First-principles data

Task: estimate the r²SCAN+SOC result for the (1 1 0) surface plane of TiMoRe2 in Fm-3m (6.6 Å film) (remark: doubtful: it includes the strain energy of another functional's geometry).
Answer: surface energy 3.3 J/m2

In the lab, SrO (Fm-3m) shows an electron affinity of 1 eV.
Task: estimate the HSE06 result for the (1 1 0) surface plane of rock-salt strontium monoxide (9.1 Å film).
Answer: electron affinity 1.3 eV

Task: estimate the LDA result for the (110) surface of chalcopyrite CuGaSe2 in I-42d (4.0 Å film).
Answer: ionization energy 5.8 eV

Q: What does PBEsol give for a tantalum substitutional on zirconium (Ta_{Zr}) in Zr2Si (dizirconium silicide) in I4/mcm (25% Ta)?
A: The lattice constant a is 6.431 Å, the lattice constant c is 5.211 Å, the mean distance from the doped site to its 15 nearest neighbours is 3.129 Å and the change in volume per atom is -4.889 %.

Task: estimate the PET-MAD-S 1.6 (machine-learned potential) result for Cd3Zn2Se4Te in Cm.
Answer: lowest optical phonon at the zone centre (negative if imaginary) 39.21 cm⁻¹

Task: estimate the PBE0@PBE result for Li5Cl4Br in I4/mmm.
Answer: calculated widest gap near the Fermi level 7.837 eV and calculated gap between filled and empty levels 7.837 eV

Task: estimate the PET-MAD-S 1.6 (machine-learned potential) result for SiGe in Iba2.
Answer: volume 20 Å³/atom

In the lab, SiO2 (P41212) shows a volume of 14.27 Å³/atom (296 K, diffraction).
Q: What does Vashishta (force field) give for α-cristobalite silicon(IV) oxide in P4_12_12?
A: The volume is 14 Å³/atom.

Task: estimate the PBE result for the (0 1 0) surface plane of YSc2In2N5 in Imm2 (4.7 Å film).
Answer: electron affinity 2.5 eV

Q: What does HSEsol give for the (11-20) surface plane of MgZn4S5 in R3m (5.8 Å film)?
A: The calculated band gap is 3.8 eV.

Q: What does PBEsol give for a sheet of WS2?
A: The electron affinity is 3.8 eV.

Task: estimate the PBE+U result for the (1 1 1) surface plane of cuprite dicopper oxide (4.9 Å film).
Answer: surface energy 0.8 J/m2

Task: estimate the LDA result for a (101) film of CuO (copper monoxide) (about 8 Å thick, with Se for the outermost O).
Answer: work function 5.0 eV

Q: What does HSE06@PBE give for the (11-20) surface plane of GaAlAsSb in R3m (10.6 Å film)?
A: The calculated smallest direct gap is 1.377 eV.

Task: estimate the r2SCAN result for the neutral oxygen vacancy (V_{O}) (next to 2 Hg and 4 Mg) in Mg2HgZnO4 in P4/mmm (32-atom cell, from the pure elements).
Answer: defect formation energy 1.2 eV

Q: What does r2SCAN give for a germanium substitutional on arsenic (Ge_{As}) (site 1 of 6) in Ga7AlAs8 in Pm (1 in 16)?
A: The substitution energy is 1.5 eV.